First-principles data

Crystal & Space group & System & lab value & Theory & Theoretical bandgap energy [eV] \\
\hline
Cs₂PtC₂ & P3̄m1 & (112̄0) surface, 11.2 Å film & - & DFT-PBE & 0.82 \\
Ta3N5 & Cmcm & - & - & HSE06@PBE & 2.41 \\
Ga2TeS & - & sheet & - & DFT-HSE06 & 1.83 \\
K2PtCl6-type rubidium hexachlorohafnate & - & - & - & DFT (LDA) & 3.94 \\
ordered Ge₀.₇₅Si₀.₂₅ & Pmn2₁ & - & - & DFT-r2SCAN & 0.43 \\
CaAl2Si2-type BaCd₂As₂ & - & (101̄1) surface, 3.5 Å film & bulk BaCd2As2 (P-3m1): band gap = 0.73 eV (powder, photoluminescence) & DFT-PBE & 0.88 \\
TlNaF₂ & R3̄m & - & - & DFT-PBE & 2.48 \\
β-antimony sesquioxide & - & - & band gap = 3.32 eV (powder, UV-Vis diffuse reflectance) & DFT-HSE06 & 2.93 \\